Cd₂ZnSeTe₂ (space group Imm2, No. 44), (010) facet, 10.9-Å-thick slab by PBE0@PBE -> IP 5.97 eV
H-lanthanum orthoborate by HSE06 -> theoretical energy gap 6.26 eV
CdCl2 (space group R-3m), sheet, 3 layers by HSE06 -> theoretical smallest direct gap 4.853 eV [expt.: bulk CdCl2 (R-3m): band gap = 6.4 eV (single crystal, near-normal-incidence reflectance)]
Ga₃Al₂P₂As₃ (space group R3m, No. 160), (11-20) facet, 4.0-Å-thick slab by SevenNet-l3i5 (machine-learned potential) -> surface energy per unit area 0.56 J m⁻²
CaPt₃O₄ (space group Pm-3n, No. 223), neutral O-site vacancy, 32-atom simulation cell by PBEsol -> density of states within about 0.4 eV of the Fermi energy 0.311 states/eV per atom
Ga3AlO6 (space group R3), neutral Ga vacancy (site 2 of 3), 40-atom cell by r2SCAN -> average outward relaxation of the first-neighbor shell around the defect 0.148 Å, largest atomic shift in the host crystal 0.335 Å
SnSiO4, (100) film, about 9 Å thick (on the ordered crystal's own axes), with Se for the outermost O by HSE06@PBE -> IP 5.51 eV
Fe₃CoPdNi (space group Amm2, No. 38), (010) facet, 5.3-Å-thick slab by LDA -> density of states within about 0.2 eV of the Fermi energy 1.085 states/eV per atom, near-EF spin polarization -58.73 %, maximum atom-resolved spin moment 2.885 μB
HfVN₂ (space group P-6m2, No. 187), neutral Hf self-interstitial, 32-atom simulation cell by r2SCAN -> largest atomic shift in the host crystal 0.290 Å
monoclinic molybdenum(IV) telluride, Bi on the Te site (site 2 of 4), dopant: Bi, 12.5% by LDA -> density of states within about 0.4 eV of the Fermi energy 0.431 states/eV per atom
Hf₂TiCN₂ (space group Imm2, No. 44), neutral antisite Hf on the Ti sublattice, 30-atom supercell, elemental reference states by r2SCAN (remark: doubtful: it includes the strain energy of another functional's geometry) -> formation enthalpy -0.20 eV
CsRbO2 (space group Imm2) by PBEsol -> B0 26 GPa